Calculated properties

At the r²SCAN+rVV10 level, Sn₂Ca₂SrO₇ (space group No. 36) shows a D_calc of 5.37 g/cm³, an energy relative to competing phases of 33 meV per atom and a cohesive energy per atom of 5.44 eV/atom.

At the HSE06 level, Li₂SrSiO₄ (lithium strontium orthosilicate) (space group No. 152) shows a calculated smallest direct gap of 6.69 eV, a D_calc of 3.56 g/cm³ and an energy relative to competing phases of -23 meV per atom.

According to r2SCAN, a (121)-oriented surface of Pd₁₄MnLiS₁₆ (space group No. 8) has a surface energy per unit area of 0.88 J m⁻².

According to r²SCAN+U, NaCa3CeV3O13 (space group P-1) has a magnetic moment per atom of 0.00 μB/atom.

At the r²SCAN+U level, V₂PtZnO₈ (space group No. 12) shows a magnetic moment per atom of 0.00 μB/atom.

At the r2SCAN level, HfCoCuSn (space group F-43m) shows a rigidity modulus of 48.3 GPa and an elastic modulus (E) of 131 GPa.

According to r2SCAN, HfW2O8 (space group P213) has an electron self-trapping energy of 0.65 eV, an electron polaron level below the CBM of 1.80 eV and a depth of the self-trapped electron level on W of 1.80 eV.

At the r²SCAN+rVV10 level, Bi₂CaO₄ (space group No. 139) shows an exfoliation energy normalised by in-plane area of 25.8 meV/Å^2.

At the r2SCAN level, MgAlBO4 (space group Pc) shows a magnetic moment per atom of 0.00 μB/atom.

At the r²SCAN+rVV10 level, Mo₁₁CrIn₃KS₁₂ (space group No. 1) shows a D_calc of 5.56 g/cm³, an energy relative to competing phases of 65 meV per atom and a cohesive energy per atom of 4.80 eV/atom.

According to r²SCAN+rVV10, Ir₂RuPdTe₈ (space group No. 11) has an average volume per atom of 24.1 A^3/atom.

At the PBEsol level, B3AsO6 (space group P212121) shows a bulk modulus K of 4 GPa.

According to r²SCAN+rVV10, Be2SnGeAs4 (space group P2221) has an average volume per atom of 20.8 A^3/atom.

According to r²SCAN+rVV10, a (001)-oriented surface of PaOI₃ (space group No. 12) has a surface energy per unit area of 0.11 J m⁻².

According to r²SCAN+rVV10, GaAsO3 (space group P6322) has a D_calc of 4.90 g/cm³, an energy relative to competing phases of 28 meV per atom and a cohesive energy per atom of 4.62 eV/atom.

According to r²SCAN+rVV10, CrNiP₂S₆ (space group No. 4) (remark: the magnetic order is undecided) has a maximum on-site magnetic moment of 3.16 μ_B, a spontaneous magnetization of 0.12 T and an energy advantage of parallel spin alignment over the best alternative arrangement of -67 meV per magnetic atom.

At the r2SCAN level, delafossite CuAlO2 (space group R-3m) shows a high-frequency dielectric constant ε∞ (r2SCAN) of 5.26. In experiments on it, the electronic permittivity is 5.1 (single crystal, in the basal plane, fit to refractive-index dispersion from interference fringes).

At the r2SCAN level, the (010) surface of La2RhCu2 (space group Cmcm) shows a surface energy per unit area of 0.71 J m⁻².

At the r²SCAN+rVV10 level, the (11-26) surface of SrIrF6 (space group R-3) (remark: a learned potential puts a cut that couldn't be used 0.15 J/m² lower) shows an electron affinity at the semilocal level of 6.26 eV and an ionization potential (semilocal DFT) of 6.71 eV.

According to r2SCAN, IrBa₃O₆ (space group No. 167) has a bulk modulus K of 80 GPa.

According to HSE06, β-TeO2 (space group Pbca) has a calculated E_gap of 3.42 eV. In experiments on TeO2 (Pbca), the optical gap is 3.7 eV (optical absorption).

According to r2SCAN, Ti₇Mn₃Mg₃LiN₁₄ (space group No. 1) has a maximum on-site magnetic moment of 3.83 μ_B, a spontaneous magnetization of 0.00 T, a magnitude of the spin polarisation P at the Fermi energy of 0.00 % and an energy advantage of parallel spin alignment over the best alternative arrangement of -25 meV per magnetic atom.

At the r2SCAN level, a (112̄0)-oriented surface of CuNi₃Mg₂ (space group No. 166) (without spin polarization) shows a work function φ of 4.13 eV.

According to r²SCAN+rVV10, In₂Sr₃BaO₆Cl₂ (space group No. 113) has an average volume per atom of 17.6 A^3/atom.